DFT results

With PW91, we obtain for CaMg3F8 (space group Pm-3m) an atomic volume of 11.2 A^3/atom.
With MACE-MPA-0 (machine-learned potential), we obtain for AlB2-type YB2 an atomic volume of 11.9 A^3/atom. Measurements on it find a volume of 12.12 Å³/atom (diffraction).
Calculations on InAlO3 (space group R-3c) with MACE-MPA-0 (machine-learned potential) yield an atomic volume of 10.3 A^3/atom.
With EAM (force field), we obtain for AuAg (space group P-6m2) an atomic volume of 16.8 A^3/atom.
With rigid-ion Morse (force field), we obtain for ordered Sn0.125Ge0.125Si0.75O2 (space group No. 71) an atomic volume of 8.9 A^3/atom.
With PET-OMat-S (machine-learned potential), we obtain for YSc2InGa2N6 (space group No. 8) an atomic volume of 11.9 A^3/atom.
With PET-OMat-S (machine-learned potential), we obtain for Li2Sn5 (space group No. 127) an atomic volume of 24.0 A^3/atom. In the lab, it shows a volume of 23.56 Å³/atom (diffraction).
With SevenNet-l3i5 (machine-learned potential), we obtain for ordered Hf0.25Zr0.75O2 (space group No. 12) an atomic volume of 13.2 A^3/atom.
With DFT-PBE, we obtain for ordered In0.25Ga0.5Al0.25Sb (space group No. 8) an atomic volume of 31.6 A^3/atom.
With PET-OMAD-S (machine-learned potential), we obtain for CaMgC2N4 (space group No. 12) an atomic volume of 12.5 A^3/atom.
Calculations on Pb2RuFeO6 (space group No. 225) with DFT-PBE (remark: not the ground state) yield an atomic volume of 12.6 A^3/atom.
With MACE-MPA-0 (machine-learned potential), we obtain for Hf3ScGa2Al2 (space group No. 12) an atomic volume of 18.5 A^3/atom.